DFT-PBEsol gives the (010) surface of ZrP2 [Pnma] (7.0 Å film) a surface formation energy of 1.65 J m⁻².
DFT-r2SCAN predicts that an atomically thin sheet of 2H-tungsten(IV) telluride (layer count 2) has a calculated E_gap of 1.13 eV. In the lab, WTe2 (1T' monolayer, Pmn21) shows a band gap of 0.06 eV (monolayer, film, doped, ARPES).
MACE-MPA-0 (machine-learned potential) gives a (001)-oriented surface of Cu₄S₄Ti [I4̄2m] (5.2-Å-thick slab) a surface formation energy of 0.32 J m⁻².
PET-OMat-S (machine-learned potential) predicts that Al₆NiPt₃ [P3m1] has a second-order elastic constant C44 of 78.45 GPa.